We ran PET-OMat-S (machine-learned potential) on LiMgBi [P4/nmm] and found that its single-crystal elastic constant C44 is 16.29 GPa.

We ran DFT (PBEsol) on theta-Al2O3 [C2/m] (+2% uniaxial strain along [001], other dimensions held) and found that its me* is 0.37 mₑ.

We ran DFT (PBE) on PbAl2HfO6 [Imm2] and found that its E_form is -2.58 eV per atom.

When TaNb2N3 [R32] is calculated with DFT (PBE), the lowest zone-centre optic mode frequency (negative when imaginary) is 240.6 1/cm.

When Li3Mg [Fm-3m] is calculated with MACE-MPA-0 (machine-learned potential), the incompressibility is 21 GPa.

We ran DFT (PBEsol) on Au3Fe [C2/m] and found that its average distance from the Au site to its 12 nearest neighbors is 2.826 Å.

When MnCr2O4 [I41md] is calculated with PET-OMat-S (machine-learned potential) (remark: doubtful; without LO-TO splitting), the highest Γ-point phonon frequency is 642 1/cm.

As measured, unstrained NbPS (Immm) has a band gap of 0 eV (a metal, no gap). We ran DFT (PBE) on NbPS [Immm] (+1.5% uniaxial strain along [100]) and found that its calculated VBM–CBM gap is 0.00 eV.

When RbSnBr3 [Pm-3m] (+0.5% isotropic strain within the (111) plane) is calculated with PET-MAD-S 1.6+D3(BJ) (machine-learned potential), the strain energy Es is 0.122 meV/atom and the average of the two in-plane principal stresses (tension taken as positive) is 0.104 GPa.

When Sc4O3Te3 [P2/m] is calculated with DFT (PBE), the E_form is -1.90 eV per atom.

When HfMoS4 [P-6m2] is calculated with DFT (LDA) (remark: doubtful: it includes the strain energy of another functional's geometry), the E_form is -1.22 eV per atom.

When Hf3Ti3N4O6 [Cm] (+2.4% biaxial strain in the (001) plane) is calculated with DFT (PBE), the calculated minimum direct energy gap is 2.061 eV.

When PtPdSi2 [P4/mmm] is calculated with PET-OMat-S (machine-learned potential), the incompressibility is 172 GPa.

We ran DFT (r2SCAN) on karrooite (MgTi2O5) (+2% isotropic strain within the (100) plane) (remark: doubtful) and found that its me* is 2.01 mₑ.

When Sr4SSe3 [R-3m] (+1% uniaxial strain along [11-20], other dimensions held) is calculated with DFT (PBE), the hole effective mass (harmonic mean over directions) is 0.467 mₑ, the strain energy Es is 0.642 meV/atom and the uniaxial tensile stress (negative in compression) is 0.763 GPa.

We ran WC on NbTaCo2 [P4/mmm] and found that its magnetic moment per atom is 0.82 μB per atom.

When Ga2O3 (α, R-3c) is measured, the density is 6.44 g/cm³ (X-ray density). We ran DFT (PBEsol) on Rh2O3(II)-type Ga2O3 and found that its calculated density is 6.572 g/cm^3, its average nearest-neighbor distance is 1.943 Å, its cell parameter a is 7.367 Å, its unit-cell edge length b is 5.018 Å, its c is 5.125 Å and its average distance from the Ga site to its 6 nearest neighbors is 2.014 Å.

When IrCoNiSi6 [I4mm] is calculated with DFT (LDA), the volume is 13.3 Å^3/atom.

We ran DFT (PBE) on Ta3NbTi2C6 [C2] (pressurized to 10 GPa) and found that its N(E) within ~0.4 eV of EF is 0.304 states/eV per atom.

We ran PBE+U on CdVF5 [Cmcm] and found that its volume is 15.2 Å^3/atom.

We ran vdW-DF-cx on MnPd6Ni5 [P4/mmm] and found that its magnetic moment per atom is 0.80 μB per atom.

We ran DFT (LDA) on La3Pt2 [R-3] and found that its N(E) within ~0.4 eV of EF is 0.993 states/eV per atom.

We ran hybrid DFT (HSE06) on TiS2 [P-3m1] (lattice parameters set to TiSe2 values) and found that its calculated minimum direct energy gap is 1.222 eV.

We ran DFT (PBEsol) on LuYSc2O6 [P4/mmm] and found that its me* is 0.53 mₑ.